LiTeO₃F (C2/m, No. 12) by rVV10 → average volume per atom 14.5 Å³ per atom
Sn₂CN₄ (Aea2, No. 41), uniaxially strained by +1.2% along [001] by DFT (r2SCAN) → average volume per atom 19.2 Å³ per atom
Cd₂HgSnS₄ (Pmm2, No. 25) by PBEsol+D3(BJ)+U → average volume per atom 26.1 Å³ per atom
Rb₂PdH₆ (Fm3̄m, No. 225) by MACE-MPA-0 (machine-learned potential) → average volume per atom 17.5 Å³ per atom
Ta₃Cr₅ (P4/mmm, No. 123) by PET-OMat-S (machine-learned potential) → average volume per atom 14.1 Å³ per atom
reidite-type hafnium silicate, (110) biaxial strain, ε = +1.2% by DFT (PBEsol) → average volume per atom 9.8 Å³ per atom; vs measured: unstrained HfSiO4 (I41/amd): volume = 10.73 Å³/atom (diffraction)
Ba₂Rh₄Ga₂AsP (Amm2, No. 38) by r²SCAN+D3(BJ)-ATM+SOC → average volume per atom 20.7 Å³ per atom
TaGeSi (P4/mmm, No. 123) by DFT (r2SCAN) → average volume per atom 15.3 Å³ per atom
CdZn₃Te₄ (P4̄3m, No. 215) by TPSSh → average volume per atom 30.2 Å³ per atom
Cd2GeO4 (C2/m) by r²SCAN+rVV10 → average volume per atom 11.4 Å³ per atom; vs measured: Cd2GeO4 (Pnma): volume = 13.54 Å³/atom (diffraction)
Hf₄ZrTiN₄ (P2/m, No. 10) by HSE12+SOC → average volume per atom 13.4 Å³ per atom
L12 TaIr₃, external pressure of 2 GPa by DFT-LDA → average volume per atom 14.3 Å³ per atom; vs measured: TaIr3 (Pm-3m) at ambient pressure: volume = 14.70 Å³/atom (diffraction)
Cs₂SrI₃Cl (Immm, No. 71) by PET-MAD-S 1.6 (machine-learned potential) → average volume per atom 50.7 Å³ per atom
PdNi₂Al (P4/mmm, No. 123), uniaxially strained by -1% along [001] by hybrid DFT (HSE06) → average volume per atom 12.7 Å³ per atom
10H-silicon carbide (P3m1, No. 156), uniaxially strained by -1% along [0001] by SevenNet-l3i5 (machine-learned potential) → average volume per atom 10.4 Å³ per atom; vs measured: unstrained SiC (P3m1): volume = 10.34 Å³/atom (diffraction)
Al₃BP₃As (Pmm2, No. 25) by DFT (r2SCAN) → average volume per atom 18.6 Å³ per atom
Y₂PtCu (Fm3̄m, No. 225) by DFT (PBEsol) → average volume per atom 20.3 Å³ per atom
MoMn₄ (I4/m, No. 87) by MACE-MPA-0 (machine-learned potential) → average volume per atom 12.2 Å³ per atom
Cd2Sn2As2BiSb (C2) by PBE0 → average volume per atom 32.0 Å³ per atom
RbKLi₂Se₂ (P4mm, No. 99) by PBEsol+D3(BJ) → average volume per atom 23.4 Å³ per atom
wurtzite cadmium oxide by PET-OMAD-S (machine-learned potential) → average volume per atom 16.2 Å³ per atom; vs measured: CdO (Fm-3m): volume = 12.94 Å³/atom (diffraction)
Os₆AlSi (P4/mmm, No. 123) by MS-PBEl → average volume per atom 13.8 Å³ per atom
IrPtSn₄ (P4/mmm, No. 123) by hybrid DFT (HSE06) → average volume per atom 21.8 Å³ per atom
Ba₄SrAu₂S₂O₆ (C2/m, No. 12) by DFT (r2SCAN) → average volume per atom 20.6 Å³ per atom
Hf₂MnRh (P4/mmm, No. 123) by r²SCAN-L → average volume per atom 16.4 Å³ per atom
Cu₁₀AgAu (C2/m, No. 12) by DFT (r2SCAN) → average volume per atom 12.5 Å³ per atom
ScTa2Ru3 (P4/mmm) by HISS → average volume per atom 15.7 Å³ per atom
ZrSnO₄ (Cmmm, No. 65) by hybrid DFT (HSE06) → average volume per atom 12.4 Å³ per atom
Si₄GeC₃ (P4̄3m, No. 215) by OFR2 → average volume per atom 12.7 Å³ per atom
GaAl₅SbAs₅ (P3m1, No. 156), (0001) biaxial strain, ε = -1.5% by GFN1-xTB (tight binding) → average volume per atom 22.1 Å³ per atom
CaZn₂AlGa (F222, No. 22) by hybrid DFT (HSE06) → average volume per atom 19.3 Å³ per atom
LaCuO3 (R-3c) by r²SCAN+SOC → average volume per atom 11.5 Å³ per atom; vs measured: volume = 11.54 Å³/atom (diffraction)